DFT results

compound  symmetry  case  theory  remark  mean atomic volume [Å³/atom]  experiment
Al4Pt6CaSr  P6/mmm  -  HSE06  -  17.9  -
BiAlO3  C2/m  -  r2SCAN  -  12.1  -
SnTeSe  P-3m1  -  rev-vdW-DF2  -  28.0  -
NiAs-type PtSn  P63/mmc  -  PBEsol  -  20.0  volume 19.91 Å³/atom (diffraction)
CaCoSn2  P4/nmm  at 6 GPa  BEEF-vdW  -  21.1  -
GeBiSe3  R-3  -  optPBE-vdW  -  29.4  -
monoclinic CaGe2O5  -  at p = 16 GPa  rigid-ion Morse (force field)  -  10.7  CaGe2O5 (P1) at ambient pressure: volume 11.28 Å³/atom (diffraction)
nickel(II) pyrovanadate  C2/c  -  HSE06  not the ground state  13.3  Ni2V2O7 (P21/c): volume 11.33 Å³/atom (diffraction)
Y3TiCo8  R3m  -  SevenNet-l3i5 (machine-learned potential)  -  14.4  -
Ga2Nb5TiC2  Amm2  -  PBEsol  -  14.4  -
C26H26S2  P-1  -  SevenNet-0+D3(BJ) (machine-learned potential)  doubtful: it relaxed to a cell whose proportions differ from the given one's by over 8%  8.8  volume 9.44 Å³/atom (120 K, diffraction)
AuV3N  Pm-3m  -  PBEsol  -  12.1  -
Al2Ti  Cmmm  +2.25% biaxial strain parallel to (100)  EAM (force field)  -  17.5  unstrained Al2Ti (Cmmm): volume 16.09 Å³/atom (diffraction)
ReW2TaS8  Cm  under uniaxial strain of +1% in the [001] direction  r2SCAN+D3(BJ)  -  18.1  -
InPt2Y2  P4/mbm  -  PBEsol  -  21.4  -
A15 triniobium aluminide  Pm-3n  under uniaxial strain of -1% in the [001] direction  PBEsol  -  16.9  -